Computed values

crystal & space group & system & theory & volume [Å³ per atom] & experiment \\
\hline
delta-MoN & P6$_{3}$mc & - & DFT (PBE) & 10.1 & volume 10.01 Å³/atom (diffraction) \\
orthorhombic H$_{2}$Mg$_{2}$SiO$_{5}$ & Imm2 & - & r2SCAN meta-GGA & 11.5 & - \\
tetragonal Ba$_{2}$YCu$_{3}$O$_{8}$ & P4/mmm & - & SevenNet-l3i5 (machine-learned potential) & 12.8 & - \\
hexagonal BN & - & -3% (0001) biaxial strain & GFN1-xTB (tight binding) & 8.7 & unstrained BN (P63/mmc): volume 9.04 Å³/atom (diffraction) \\
orthorhombic ordered Si$_{0.5}$Ge$_{0.5}$ & Pmma & - & PET-OMAD-S (machine-learned potential) & 21.2 & - \\
hexagonal ordered Sc$_{0.5}$Al$_{0.5}$N & P-6m2 & - & PET-OMat-S (machine-learned potential) & 11.9 & - \\
Sc3Ta2N3O4 & I-4m2 & - & DFT (PBEsol) & 12.2 & - \\
GeTiO3 & R-3 & - & DFT (PBE) & 15.7 & - \\
trigonal Mo$_{2}$SSe$_{2}$Te & P3m1 & +1.5% (0001) biaxial strain & PBE+D3(BJ) & 20.6 & - \\
monoclinic ordered In$_{0.75}$Al$_{0.25}$As & Cm & - & DFT (PBEsol) & 26.7 & - \\
Ir2Si & P63/mmc & at 5 GPa & DFT (PBEsol) & 13.3 & - \\
L10 AuCu & P4/mmm & - & WC & 14.3 & volume 14.39 Å³/atom (diffraction) \\